crystal	symmetry	case	functional	result	lab value
monoclinic Mg2CdZn5O8	No. 8	(001) in-plane biaxial strain of -1%	DFT (r2SCAN)	a 21.61 Å; cell parameter along the b axis 3.254 Å; c-axis length 5.769 Å; D_calc 5.213 g cm⁻³; mean nearest-neighbour distance 1.977 Å; shortest bond length from O to its first coordination sphere 1.928 Å	-
trigonal Ge2Sc2Te5	No. 164	(0001) in-plane biaxial strain of -1.2%	rVV10	a 4.184 Å; c-axis length 17.40 Å; D_calc 5.497 g cm⁻³; mean nearest-neighbour distance 2.945 Å; shortest bond length from Ge to its first coordination sphere 3.002 Å; largest Ge–ligand distance in the first coordination shell 3.029 Å	-
orthorhombic TaNb3As2P2	No. 25	-	DFT (r2SCAN)	a 3.390 Å; cell parameter along the b axis 3.391 Å; c-axis length 11.63 Å; D_calc 8.340 g cm⁻³; mean nearest-neighbour distance 2.566 Å	-
tetragonal TaSF2	No. 123	(001) in-plane biaxial strain of -1%	DFT (PBEsol)	a 4.010 Å; c-axis length 4.671 Å; D_calc 5.550 g cm⁻³; mean nearest-neighbour distance 2.088 Å; shortest bond length from S to its first coordination sphere 2.336 Å; largest S–ligand distance in the first coordination shell 2.336 Å	-
orthorhombic CsNiVF6	No. 74	-	PBE+U	a 7.378 Å; cell parameter along the b axis 7.560 Å; c-axis length 10.51 Å	-
orthorhombic LiLa4CuO8	No. 65	-	DFT (LDA)	a 5.177 Å; cell parameter along the b axis 12.99 Å; c-axis length 5.170 Å; D_calc 7.200 g cm⁻³; mean nearest-neighbour distance 2.107 Å	a = 5.251, b = 13.154, c = 5.252 Å (diffraction, on the paper's own axes)
monoclinic ordered Sn0.5Si0.5O2	No. 5	-	DFT (PBEsol)	a 5.243 Å; cell parameter along the b axis 9.297 Å; c-axis length 8.909 Å; D_calc 3.224 g cm⁻³; mean nearest-neighbour distance 1.705 Å; lattice angle β of the conventional cell 90.78 °	-
SnGe3SSe3	Pmm2	-1.5% uniaxial strain along [001]	DFT (PBEsol)	a 3.958 Å; cell parameter along the b axis 5.635 Å; c-axis length 7.944 Å; D_calc 5.676 g cm⁻³; mean nearest-neighbour distance 2.683 Å; shortest bond length from Se to its first coordination sphere 2.648 Å	-
orthorhombic Y3Mn2Si3	No. 63	-	DFT (PBE)	a 4.147 Å; cell parameter along the b axis 10.77 Å; c-axis length 13.80 Å	-
rhombohedral Ta4MoC5	No. 166	(10-10) in-plane biaxial strain of -1.5%	DFT (PBEsol)	a 3.139 Å; c-axis length 37.61 Å; D_calc 13.83 g cm⁻³; mean nearest-neighbour distance 2.185 Å; shortest bond length from Ta to its first coordination sphere 2.184 Å; largest Ta–ligand distance in the first coordination shell 2.222 Å	-
orthorhombic zinc silicon nitride	No. 33	(010) in-plane biaxial strain of +1%	DFT (PBE)	a 5.336 Å; cell parameter along the b axis 6.269 Å; c-axis length 5.123 Å; D_calc 4.708 g cm⁻³; mean nearest-neighbour distance 1.833 Å; shortest bond length from N to its first coordination sphere 1.753 Å	ZnSiN2 (Pna21): a = 5.246, b = 6.28, c = 5.022 Å (powder XRD, on the paper's own axes)
Ti3C2Si	P63/mmc	-	DFT (PBE)	a 3.073 Å; c-axis length 17.73 Å; D_calc 4.482 g cm⁻³; mean nearest-neighbour distance 2.210 Å; shortest bond length from C to its first coordination sphere 2.092 Å; largest C–ligand distance in the first coordination shell 2.189 Å	a = 3.066 Å (powder, X-ray diffraction), density 4.52 g/cm³ (theoretical (X-ray) density)
orthorhombic MnCoPtNi	No. 74	(001) in-plane biaxial strain of -2%	DFT (PBEsol)	a 5.111 Å; cell parameter along the b axis 7.118 Å; c-axis length 5.188 Å; D_calc 12.94 g cm⁻³; mean nearest-neighbour distance 2.546 Å; shortest bond length from Pt to its first coordination sphere 2.546 Å	-
tetragonal ordered Hf0.75Ti0.25O2	No. 121	-	DFT (PBEsol)	a 4.984 Å; c-axis length 10.29 Å; D_calc 9.237 g cm⁻³; mean nearest-neighbour distance 1.970 Å	-
orthorhombic ordered Mg0.5Zn0.5O	No. 46	+1.5% [010] uniaxial strain	DFT (PBEsol)	a 6.463 Å; cell parameter along the b axis 6.523 Å; c-axis length 9.035 Å; D_calc 4.244 g cm⁻³; mean nearest-neighbour distance 1.971 Å; shortest bond length from O to its first coordination sphere 1.964 Å	-
monoclinic Sn2Ge2SSe3	No. 6	(001) in-plane biaxial strain of -3%	r2SCAN+rVV10	a 4.435 Å; cell parameter along the b axis 3.796 Å; c-axis length 11.33 Å; D_calc 5.675 g cm⁻³; mean nearest-neighbour distance 2.569 Å; shortest bond length from Se to its first coordination sphere 2.556 Å	-
monoclinic GeSi2N4	No. 11	(001) in-plane biaxial strain of +0.8%	DFT (PBE)	a 7.852 Å; cell parameter along the b axis 3.006 Å; c-axis length 7.800 Å; D_calc 3.849 g cm⁻³; mean nearest-neighbour distance 1.760 Å; shortest bond length from N to its first coordination sphere 1.740 Å	-
orthorhombic Ba3Al2Si2	No. 71	-	DFT (r2SCAN)	a 4.306 Å; cell parameter along the b axis 5.141 Å; c-axis length 19.95 Å; D_calc 3.925 g cm⁻³; mean nearest-neighbour distance 2.970 Å; shortest bond length from Al to its first coordination sphere 2.545 Å	a = 4.204, b = 5.081, c = 19.57 Å (diffraction, on the paper's own axes)
hcp titanium	-	-	DFT (LDA)	a 2.864 Å; c-axis length 4.527 Å; D_calc 4.944 g cm⁻³; mean nearest-neighbour distance 2.803 Å; shortest bond length from Ti to its first coordination sphere 2.803 Å; largest Ti–ligand distance in the first coordination shell 2.864 Å	a = 2.95, c = 4.71 Å (hcp), density 4.51 g/cm³ (α, hcp, 293 K)
monoclinic InCu7O4	No. 10	-3% [001] uniaxial strain	DFT (PBE)	a 4.503 Å; cell parameter along the b axis 6.000 Å; c-axis length 6.629 Å; D_calc 5.858 g cm⁻³; mean nearest-neighbour distance 1.915 Å; shortest bond length from In to its first coordination sphere 2.462 Å	-
orthorhombic ordered Ta0.25Nb0.75C	No. 65	-	DFT (PBE)	a 6.336 Å; cell parameter along the b axis 8.966 Å; c-axis length 3.170 Å; D_calc 9.364 g cm⁻³; mean nearest-neighbour distance 2.236 Å; shortest bond length from C to its first coordination sphere 2.231 Å	-
rhombohedral ordered Zr0.5Ti0.5N	No. 166	-	DFT (PBEsol)	a 3.106 Å; c-axis length 15.14 Å; D_calc 6.580 g cm⁻³; mean nearest-neighbour distance 2.170 Å	-
Mo2ReS5Se	-	nanosheet	DFT (PBE)	a 3.287 Å; cell parameter along the b axis 16.70 Å; mean nearest-neighbour distance 2.411 Å; thickness between the outermost atoms 3.249 Å; shortest bond length from Se to its first coordination sphere 2.546 Å; largest Se–ligand distance in the first coordination shell 2.549 Å	-
cubic Cr6Cu2CN	No. 225	(111) in-plane biaxial strain of +2.4%	DFT (PBEsol)	a 7.572 Å; D_calc 7.128 g cm⁻³; mean nearest-neighbour distance 2.035 Å; shortest bond length from Cr to its first coordination sphere 1.884 Å; largest Cr–ligand distance in the first coordination shell 1.902 Å; εzz (z normal to the (111) plane) -2.648 %	-
tetragonal Hg2V2OF6	No. 141	-	PBE+U	a 7.717 Å; c-axis length 10.94 Å	-
Zn2SSe	P3m1	+1% biaxial strain in the (11-20) plane	DFT (r2SCAN)	a 3.929 Å; c-axis length 19.37 Å; D_calc 4.695 g cm⁻³; mean nearest-neighbour distance 2.379 Å; shortest bond length from Se to its first coordination sphere 2.428 Å; largest Se–ligand distance in the first coordination shell 2.475 Å	-
orthorhombic ZnIn2O4 (zinc indate)	No. 62	+2.4% [100] uniaxial strain	DFT (PBEsol)	a 10.67 Å; cell parameter along the b axis 3.268 Å; c-axis length 10.37 Å; D_calc 6.593 g cm⁻³; mean nearest-neighbour distance 2.013 Å; shortest bond length from O to its first coordination sphere 1.861 Å	-
triclinic CaV2P4O14	No. 2	-	PBE+U	a 4.873 Å; cell parameter along the b axis 7.116 Å; c-axis length 7.996 Å	-
rhombohedral ordered Mg0.25Zn0.75O	No. 166	-	DFT (PBE)	a 3.051 Å; c-axis length 29.82 Å; D_calc 5.894 g cm⁻³; mean nearest-neighbour distance 2.149 Å	-
rutile WO2	P42/mnm	-2% biaxial strain in the (110) plane	DFT (PBEsol)	a 4.918 Å; c-axis length 2.617 Å; D_calc 11.33 g cm⁻³; mean nearest-neighbour distance 1.943 Å; shortest bond length from O to its first coordination sphere 1.920 Å; largest O–ligand distance in the first coordination shell 2.033 Å	unstrained WO2 (P21/c): density 11.05 g/cm³
Ni6Al7In2	R3	-	DFT (PBE)	a 7.112 Å; c-axis length 15.22 Å; D_calc 5.757 g cm⁻³; mean nearest-neighbour distance 2.461 Å; shortest bond length from Ni to its first coordination sphere 2.431 Å; largest Ni–ligand distance in the first coordination shell 2.834 Å	-
SmNi2SiC	Cmcm	-	DFT (PBE)	a 3.765 Å; cell parameter along the b axis 10.83 Å; c-axis length 6.763 Å	-